* Sn3GeSSe7 (P3m1, trigonal), neutral V_Sn center (site 1 of 3), 48 atoms per supercell: r²SCAN+D3(BJ) calculated energy gap between occupied and unoccupied states 0.040 eV
* La6IrO12 (R-3, rhombohedral), neutral V_O center (next to 1 Ir), 38 atoms per supercell: DSH (remark: doubtful) calculated largest spacing between adjacent energy levels near the Fermi level 2.530 eV
* Sc3Ir2Ga4 (C2/m), (001) surface, 13.9 Å film: DFT (PBEsol) WF 4.19 eV
* GdY3Sc4O12 (Pm, monoclinic): SCAN+rVV10 net magnetic moment μ 0.35 μB/atom
* ThCuPO (P4/nmm): MACE-MPA-0 (machine-learned potential) heat of formation -2.07 eV per atom
* RuPt8 (I4/mmm): PET-OMat-S (machine-learned potential) shear modulus (VRH average) 65.46 GPa, VRH Young's modulus 179.9 GPa, elastic modulus C11 330.6 GPa, elastic modulus C12 175.7 GPa, elastic modulus C13 209.6 GPa, elastic modulus C33 296.2 GPa
* Cd2TaNbO7 (Cm, monoclinic): HSE06 hybrid DFT absorption edge at α = 10 μm⁻¹ 5.029 eV, spectral reflectance at 589 nm 10.43 %, real refractive index (589 nm) 1.954, extinction coefficient at 589 nm 0.000, real refractive index (193 nm) 2.263, extinction coefficient at 193 nm 0.695
* Ga4AlP2Sb3 (R3m, rhombohedral), Zn_Ga center (site 3 of 4), 1/16 substitution: HSE06 hybrid DFT calculated largest spacing between adjacent energy levels near the Fermi level 0.441 eV, calculated energy gap between occupied and unoccupied states 0.000 eV
* NbMo2Se4Te2, W_Mo center (next to 6 Se) in a sheet, 1/6 substitution: r2SCAN meta-GGA (remark: doubtful: the cells may differ in a second way, such as a distortion that only some of them made, so their differences needn't come from the stated change) electronic DOS in a window of about ±0.4 eV centered on the Fermi energy 0.511 states/eV per atom
* Ruddlesden-Popper Ba2SnO4: PET-OMat-S (machine-learned potential) volume per atom 17.1 Å^3/atom [experimental value: volume 16.17 Å³/atom (diffraction)]
* NaGeP (P63mc, hexagonal): r²SCAN+rVV10 volume per atom 21.3 Å^3/atom
* Hf2TaNbN2 (P4mm, tetragonal): SG4 electronic DOS in a window of about ±0.4 eV centered on the Fermi energy 0.470 states/eV per atom, HfNbN–HfTaN mixing energy (P4/nmm endmembers as reference) -1.419 meV atom⁻¹
* Zr5Ru (100) (C2/m, monoclinic), film thickness 15.4 Å: PET-OMat-S (machine-learned potential) specific surface energy 1.39 J/m²
* RhAl3 (P63/mmc), Ga substituting for Al (3-fold site), 1 in 24: r2SCAN meta-GGA a 4.256 Å, c-axis lattice parameter 7.745 Å, doped-site bond distance d_avg, averaged over the 3 nearest neighbours 2.477 Å, volumetric strain based on volume per atom 0.045 %
* Cs2Ba3Cu2Sb2S10 (P-1, triclinic), P_S center (site 1 of 5), 1/20 substitution: DFT (PBEsol) total magnetic moment per cell 1 Bohr magnetons, largest on-site spin moment 0.184 Bohr magnetons
* L10 VIr (101) (P4/mmm, tetragonal), film thickness 4.4 Å: DFT-LDA (remark: doubtful) electronic DOS in a window of about ±0.2 eV centered on the Fermi energy 1.256 states/eV per atom
* TiTa2Mo6 (P-31m): DFT (PBEsol) K0 243 GPa
* CaCu2O3 (Pmmn, orthorhombic), Sc_Ca center, 1/8 substitution: r2SCAN meta-GGA (remark: doubtful) substitution energy E_sub -1.90 eV
* 3R-LaCuO2, Bi_Cu center, 1/8 substitution: HSE06 hybrid DFT calculated largest spacing between adjacent energy levels near the Fermi level 1.128 eV, calculated energy gap between occupied and unoccupied states 0.927 eV, total magnetic moment per cell 2 Bohr magnetons
* CaPb2SnTe4 (P2/m): mBEEF (remark: doubtful) harmonic average of the effective mass of holes over crystal directions 0.076 mₑ
* BaInAgSSe2 (Cmcm): HSE06 hybrid DFT calculated bandgap energy 0.99 eV
* Ti2In (I4/mmm, tetragonal): r2SCAN meta-GGA volume per atom 18.4 Å^3/atom
* SnZrNb2S8 (P3m1, trigonal), Cu_Sn center, 1/4 substitution: vdW-DF2 (remark: doubtful: it includes the strain energy of another functional's geometry) substitution energy E_sub 1.54 eV
* CrRh2 (P63/mmc, hexagonal): DFT-LDA electronic DOS in a window of about ±0.2 eV centered on the Fermi energy 0.818 states/eV per atom
* NaBeP (100) (P4/nmm, tetragonal), film thickness 9.4 Å: vdW-DF3-opt1 ionisation energy 3.82 eV
* L12 ZrPt3 (111) (Pm-3m, cubic), film thickness 4.6 Å: r2SCAN meta-GGA specific surface energy 1.86 J/m²
* PtPd2Ag3 (P-3m1), Cu substituting for Pd (next to 6 Ag and 6 Pd), 25% Cu: HSE06 hybrid DFT (remark: doubtful) electronic DOS in a window of about ±0.4 eV centered on the Fermi energy 0.311 states/eV per atom
* Hf3Zr3IrSb2 (P31m, trigonal), neutral V_Hf center, supercell size: 27 atoms, reference: pure elements: DFT (PBEsol) E_form 2.78 eV
* Sc2Te3 (Immm), neutral F interstitial, 45-atom cell, Te-rich: PET-MAD-S 1.6 (machine-learned potential) (remark: doubtful) E_form -3.17 eV
* Mg5AgZn2 (I4/mcm, tetragonal): HSE03 electronic DOS in a window of about ±0.4 eV centered on the Fermi energy 0.279 states/eV per atom
* Mg2Cu3P (10-10) (P63/mmc, hexagonal), film thickness 12.9 Å: DFT (PBEsol) electronic DOS in a window of about ±0.2 eV centered on the Fermi energy 0.253 states/eV per atom
* Ga2Al3AsSb4 (Cm, monoclinic): sX-LDA calculated direct gap Eg,dir 0.799 eV